## AlInSb2 (P-4m2)
PET-OMAD-S+D3(BJ) (machine-learned potential) results
bulk modulus B0: 50 GPa

## Ta₂WMoSe₈ (Pmm2), neutral Se vacancy defect (next to 2 Mo and 1 Ta), 24-atom simulation cell
PBE+D3(BJ) results
remark: doubtful
near-Fermi-level density of states (DOS, window half-width ≈ 0.4 eV): 0.449 states/eV per atom

## CuGaSeTe (Cc)
PET-OMAD-S (machine-learned potential) results
remark: without LO-TO splitting
highest optical phonon frequency at Γ: 228 cm^-1

## Co₃NiSi₈ (I4/mmm), Ge atom occupying a Si lattice site, 12.5% Ge doping
DFT-PBEsol results
remark: doubtful
near-Fermi-level density of states (DOS, window half-width ≈ 0.4 eV): 0.263 states/eV per atom

## dhcp copper
EAM (force field) results
atomic volume: 11.8 Å³ per atom
lab value: Cu (Fm-3m): volume = 11.79 Å³/atom (293 K, diffraction)

## CrAl₃O₆ (R3), Si atom occupying an Al lattice site (site 2 of 3), 1-in-12 replacement
DFT-PBE results
net spin magnetization integrated over the cell: 13 μB
highest spin magnetic moment among all atomic sites: 3.040 μB

## TaNbV2O8 (P-1)
DFT-PBE results
magnetic moment: 0.33 μB/atom

## Ag₃Cd (P6₃/mmc)
r2SCAN+D3(BJ) results
remark: doubtful
near-Fermi-level density of states (DOS, window half-width ≈ 0.4 eV): 0.340 states/eV per atom

## ordered In₀.₆Al₀.₄P (100) surface (I4̄m2), 8.1-Å-thick slab
DFT-PBEsol results
calculated energy band gap: 1.14 eV
lab value: In0.6Al0.4P (alloy, P63mc): band gap = 2.23 eV (nanostructure, 300 K, photoluminescence)

## In₂AlSb₃ (100) surface (I4̄m2), 9.1-Å-thick slab
DFT-PBEsol results
electron affinity: 3.97 eV

## YLuSi₂O₇ (C2)
DFT-PBE results
lattice parameter a: 6.830 Å
cell parameter along the b axis: 8.928 Å
c lattice constant: 4.754 Å
conventional-cell β: 102.1 degrees

## NbReSi (P6̄2m)
AM05 results
calculated energy band gap: 0.00 eV
lab value: NbReSi (Ima2): band gap = 0 eV (a metal, no gap)

## ferrous aluminate spinel, neutral O vacancy defect, 28-atom simulation cell
DFT-PBEsol results
net spin magnetization integrated over the cell: 0.392 μB
highest spin magnetic moment among all atomic sites: 3.168 μB

## Li2ZnGeO4 (C2/m), (010) surface, 4.4 Å film
PBE+D3 results
electron affinity: 3.64 eV

## SrCuP (P6₃/mmc), neutral Cu vacancy defect, 24-site supercell, all Δμ = 0 relative to the elemental phases
DFT-PBEsol results
E_f: 0.72 eV

## rock-salt ZrN (Fm-3m), Pb substituting for Zr, 1 in 16
WC results
near-Fermi-level density of states (DOS, window half-width ≈ 0.4 eV): 0.302 states/eV per atom

## KMgBi (100) surface (P4/nmm), 4.9-Å-thick slab
DFT-PBE results
E_vac − E_VBM: 3.06 eV

## LiMnAsO₄ (lithium manganese arsenate) (I4̄)
DFT-PBE results
single-crystal elastic constant C44: 26.52 GPa
highest spin magnetic moment among all atomic sites: 4.423 μB
Poisson's ratio (Hill): 0.345
longitudinal wave speed cL in a polycrystal: 4.666 km/s
polycrystalline shear wave velocity: 2.272 km/s
elastic-constant Debye temperature TD: 314.6 K

## CoNi₃B₂ (110) surface (Fmm2), 3.6-Å-thick slab
WC results
near-Fermi-level density of states (DOS, window half-width ≈ 0.2 eV): 0.908 states/eV per atom
near-EF spin polarization: -46.49 %
highest spin magnetic moment among all atomic sites: 1.173 μB

## VCoNiSi₆ (100) surface (I4mm), 5.4-Å-thick slab
DFT-PBE results
remark: doubtful: the cell's symmetry or starting geometry may have kept it from a lower structure
workfunction: 4.64 eV

## MoVS4 (P-6m2), neutral S vacancy (next to 3 V), 24-atom cell
DFT-PBE results
near-Fermi-level density of states (DOS, window half-width ≈ 0.4 eV): 0.241 states/eV per atom
net spin magnetization integrated over the cell: 0.000 μB
highest spin magnetic moment among all atomic sites: 0.001 μB

## wurtzite boron monophosphide (101̄0) surface, 16.6-Å-thick slab
RPBE results
calculated lowest direct bandgap: 1.504 eV
lab value: BP (F-43m): smallest direct gap = 4.25 eV (film, photo- and electroreflectance)

## Cu3InGa2S3Se3 (P31m)
DFT-r2SCAN results
near-Fermi-level density of states (DOS, window half-width ≈ 0.4 eV): 0.223 states/eV per atom

## pyrite-type palladium diselenide, neutral Pd-on-Se antisite defect, 24-atom simulation cell
DFT-r2SCAN results
near-Fermi-level density of states (DOS, window half-width ≈ 0.4 eV): 0.574 states/eV per atom

## BaSnGe2 (Cmcm)
PET-OMAD-S (machine-learned potential) results
E_f: -0.42 eV/atom

## Al₂InGa₃AsN₅ (P3)
DFT-PBEsol results
electron band mass: 0.16 m_e

## BaCa₂F₆ (010) surface (Immm), 5.8-Å-thick slab
PET-MAD-S 1.6 (machine-learned potential) results
surface energy σ: 0.85 J/m^2

## PtIn₂ (110) surface (Fm3̄m), 6.8-Å-thick slab
DFT-PBEsol results
surface energy σ: 1.02 J/m^2

## Hf2Nb3WN6 (P3m1), neutral Nb vacancy (site 2 of 3), 48-atom cell, from the pure elements
r2SCAN+D3(BJ) results
remark: doubtful: it includes the strain energy of another functional's geometry
E_f: 1.82 eV

## ordered NiGe₀.₅Si₀.₅ (010) surface (Pmn2₁), 5.3-Å-thick slab
DFT-PBE results
workfunction: 4.68 eV

## TiWAl₂Sn₂ (Cc)
revTPSS results
remark: doubtful: it includes the strain energy of another functional's geometry
mixing enthalpy with respect to Fdd2 TiWSn₄ and Fdd2 TiWAl₄: 23.34 meV per atom

## zincblende Si₀.₅Ge₀.₅, Sn atom occupying a Si lattice site, 1-in-16 replacement
DFT-PBEsol results
substitution energy E_sub: 0.23 eV